Computed values

Ti5Sr4Si4O22 [C2/m] | r2SCAN+U | mass density: 4.10 g/cm³ | formation energy with respect to competing phases: -6 meV per atom
Y2Pd2Ge3 [Cmcm] | DFT (r2SCAN) | surface energy γ of the lowest-energy face in its most stable termination: 0.85 J m⁻² | work function of the most stable termination of the lowest-energy surface: 4.05 eV
Li3GdAs2 [P-3m1] | DFT (r2SCAN) | average volume per atom: 17.8 Å³ per atom
DyPd7Au4 intermetallic [P-1], (001)-oriented surface | RPBE | work function φ: 4.85 eV
1:2 ordered perovskite Ta2MgBa3O9 | hybrid DFT (HSE06) | total magnetic moment per atom: 0.00 μB per atom
delta-Al3Pd2(01-11) surface | DFT (r2SCAN) | work function φ: 4.42 eV
cobalt nickel silicide Co7NiSi16 [Fm-3m], carbon interstitial (C_i) | DFT (r2SCAN) (remark: with one Co atom pushed out of its site) | volume change on inserting one C atom: 7.3 Å^3
In2CuAsTe2 [I-4m2] | the study of doping limits (r2SCAN, against HSE06's band edges) | upper limit of the Fermi level under n-type doping, measured down from the CBM: -0.273 eV | E_pin(p-type) − E_VBM: -0.03 eV
ilmenite-type SnMnO3 [R-3] | r2SCAN+U | average volume per atom: 12.1 Å³ per atom [experimental value: volume 12.02 Å³/atom (diffraction)]
AuGeTe [P213], (210) surface | r2SCAN+rVV10 | work function φ: 4.97 eV
hafnium zirconium oxide Hf3ZrO [Cm] | DFT (r2SCAN) | calculated bandgap energy: 0.00 eV
PrAsTe [Pnma], (102) surface | r2SCAN+rVV10 (remark: may be polar) | surface formation energy: 0.89 J m⁻²
V6CrGa intermetallic [Pm-3] | DFT (r2SCAN) | mass density: 6.71 g/cm³ | formation energy with respect to competing phases: 32 meV per atom | E_coh per atom: 4.41 eV per atom | Fermi-level density of states: 0.76 per eV per atom
fluorite-type NiSi2 | DFT (LDA) | total magnetic moment per atom: 0.00 μB per atom
Cs2SnF6 [P-3m1] | DFT (r2SCAN) | average volume per atom: 19.3 Å³ per atom
palladium aluminum silicide Pd5Al2Si [Pbam], (041)-oriented surface | DFT (r2SCAN) | work function φ: 4.91 eV